With r2SCAN+rVV10, we obtain for KLi(NH$_2$)$_2$ (Pnma) a splitting of the top two valence bands of 0.00 eV.
With r2SCAN+U, we obtain for RbFeO$_2$ (rubidium ferrite) (Pbca) a volume per atom of 16.8 Å3/atom. In the lab, it shows a volume of 16.86 Å³/atom (298 K, diffraction).